Calculated properties

PET-MAD-S 1.6 (machine-learned potential) run on ZrHf2Y [Pmm2], ε_[001] = +3.6%, uniaxial finished: volume per atom = 25.1 A^3/atom
PET-OMat-S (machine-learned potential) run on Al8C3Si3 [Cm], (001)-plane biaxial strain: +1% finished: volume per atom = 16.2 A^3/atom
LDA run on Sn3Pb3Si2 [P3m1] finished: volume per atom = 30.6 A^3/atom
rev-vdW-DF2 run on AlB2N3 [C2/m], under 0.5 GPa pressure finished: volume per atom = 10.2 A^3/atom
SevenNet-l3i5 (machine-learned potential) run on Zn2MgS3 [P3m1] finished: volume per atom = 21.2 A^3/atom
r2SCAN run on dhcp Cu, ε_[11-20] = +1.5%, uniaxial finished: volume per atom = 11.5 A^3/atom [observed: unstrained Cu (Fm-3m): volume = 11.81 Å³/atom (diffraction)]
PBEsol run on 1T-PdTe2 finished: volume per atom = 24.5 A^3/atom [observed: volume = 23.90 Å³/atom (113 K, diffraction)]
PBEsol run on Ag5CuSn2 [Pmm2], +0.75% uniaxial strain along [100] finished: volume per atom = 17.5 A^3/atom